{"formula": "cubic scandium oxide", "expt.": "bulk modulus 154 GPa", "xc": "PET-MAD, Reuss's bound at 300 K, on a structure that the potential relaxed and DFT didn't", "compression modulus [GPa]": 164}
{"formula": "tetragonal barium molybdate", "expt.": "bulk modulus 56 GPa (scheelite, high-pressure synchrotron powder X-ray diffraction)", "xc": "PBE+U, under hydrostatic pressure", "compression modulus [GPa]": 55}
{"formula": "cubic indium arsenide", "sg": "F4̄3m", "expt.": "bulk modulus 58 GPa (cubic)", "xc": "r2SCAN+D3", "compression modulus [GPa]": 60}
{"formula": "monoclinic cerium phosphate", "expt.": "bulk modulus 121 GPa (polycrystal)", "xc": "r2SCANh", "compression modulus [GPa]": 122}